DFT results

Q: What does PBEsol give for C15 NbCr2 (space group Fd-3m) (+1.6% uniaxial strain along [001], other dimensions held)?
A: The lowest optical phonon frequency at Γ (imaginary shown as negative) is 186.7 cm⁻¹.

Q: What does r2SCAN give for hexagonal CrSi2?
A: The lowest optical phonon frequency at Γ (imaginary shown as negative) is 210.6 cm⁻¹, the κl,avg (300 K) is 27.62 W/m-K, the lattice thermal conductivity perpendicular to the c axis at 300 K is 24.59 W/m-K, the c-axis component of the lattice thermal conductivity tensor at 300 K is 33.70 W/m-K and the Tr(κL)/3 at 300 K with zero isotopic mass variance is 29.45 W/m-K.
Experiment gives CrSi2 (P6222) a thermal conductivity of 10.6 W/(m K) (293 K), a thermal conductivity of 10.5 W/(m K) (single crystal, in the basal plane, 300 K, less the electrons' part) and a thermal conductivity of 14.5 W/(m K) (single crystal, along c, 300 K, less the electrons' part).